rhombohedral iron tin germanide (Fe3SnGe) (#160)
functional: r2SCAN meta-GGA
remark: doubtful: it includes the strain energy of another functional's geometry
enthalpy of formation: 0.04 eV per atom

orthorhombic potassium scandium hafnium oxide (KScHf2O6) (#25)
functional: DFT (PBE)
remark: doubtful: it includes the strain energy of another functional's geometry
enthalpy of formation: -3.17 eV per atom

rhombohedral Cd4Se3Te (#166)
functional: TPSS
remark: doubtful: it includes the strain energy of another functional's geometry
enthalpy of formation: -0.44 eV per atom

trigonal magnesium mercury oxide (Mg2HgO3) (#164)
functional: DFT (PBEsol)
enthalpy of formation: -1.89 eV per atom

tetragonal indium aluminum antimonide (InAlSb2) (#115)
functional: DFT (PBEsol)
enthalpy of formation: -0.08 eV per atom

tetragonal scandium indium nitride (Sc2InN3) (#139)
functional: SevenNet-l3i5 (machine-learned potential)
enthalpy of formation: -1.19 eV per atom

hexagonal Ir-Ga compound Ir3Ga (#194)
functional: LAK
remark: doubtful: it includes the strain energy of another functional's geometry
enthalpy of formation: -0.08 eV per atom

NbF5 (I4/m)
functional: r2SCAN meta-GGA
remark: doubtful: it includes the strain energy of another functional's geometry
enthalpy of formation: -3.28 eV per atom
expt.: NbF5 (C2/m): formation enthalpy = -1810 kJ/mol (298 K)

RuCoNiSi6 (Imm2)
functional: PET-OMat-S (machine-learned potential)
enthalpy of formation: -0.38 eV per atom

KGdC2O6 (C2/c)
functional: PBE+U
enthalpy of formation: -2.56 eV per atom

tetragonal mercury tin sulfide (HgSn4S5) (#139)
functional: r2SCAN meta-GGA
remark: doubtful: it includes the strain energy of another functional's geometry
enthalpy of formation: -0.33 eV per atom

hexagonal zinc(II) selenide
functional: PET-OMat-S (machine-learned potential)
remark: doubtful: it includes the strain energy of another functional's geometry
enthalpy of formation: -0.70 eV per atom
expt.: ZnSe (F-43m): formation enthalpy = -164 kJ/mol (experimental value from handbooks)